hybrid DFT (HSE06) gives Sr₄RaO₅ (space group C2/m, monoclinic) a calculated Eg of 4.32 eV.
hybrid DFT (HSE06) gives RhW (space group Pmma, orthorhombic) (remark: without LO-TO splitting) a highest Γ-point phonon frequency of 238 cm⁻¹.
As measured, LuTaO4 (P2/c) has a volume of 11.92 Å³/atom (diffraction). DFT (PBEsol) predicts that M'-LuTaO4 (space group P2/c) has a cell volume per atom of 11.8 A^3/atom.
hybrid DFT (HSE06) gives Al₃Ga₂AsSb₄ (space group Cm, monoclinic) (under uniaxial strain of -2% in the [010] direction) a calculated Eg of 1.10 eV.
PBE0 gives HgK₂SiTe₄ (space group I4̄2m, tetragonal) (under uniaxial strain of +1.5% in the [001] direction) a calculated smallest valence-to-conduction band gap at the same k-point of 2.364 eV, a strain energy per atom of 1.010 meV per atom and a longitudinal stress in uniaxial tension (+) or compression (−) of 0.766 GPa.
rSCAN gives Be₃MgSe₄ (space group P4̄3m, cubic) (-1.5% (001) biaxial strain) a harmonic average of the effective mass of holes over crystal directions of 0.466 mₑ, a strain energy per atom of 3.165 meV per atom and a ⟨σ∥⟩ (tension positive) of -1.738 GPa.
DFT (r2SCAN) gives ZnMo₃ (space group Pm3̄n, cubic) a bulk modulus B0 of 239 GPa.
In the lab, MoSe2 (P63/mmc) at ambient pressure shows a band gap of 1.09 eV. HSE06+D3 gives molybdenum(IV) selenide (MoSe₂) (space group P6̄m2, hexagonal) (P = 4 GPa) a calculated Eg of 1.19 eV.
MACE-MPA-0+D3(BJ) (machine-learned potential) gives Au₂CaGeS₂Se₂ (space group C2, monoclinic) a cell volume per atom of 24.4 A^3/atom.
DFT (PBEsol) predicts that TiMn₂CoO₆ (space group R3, rhombohedral) (remark: without LO-TO splitting) has a highest Γ-point phonon frequency of 608 cm⁻¹.
MACE-MPA-0 (machine-learned potential) gives ZrRuCoGe (space group P4/nmm) a cell volume per atom of 14.6 A^3/atom.
HSE12s gives AgMn₃Ti₈ (space group P4/mmm, tetragonal) a cell volume per atom of 15.3 A^3/atom.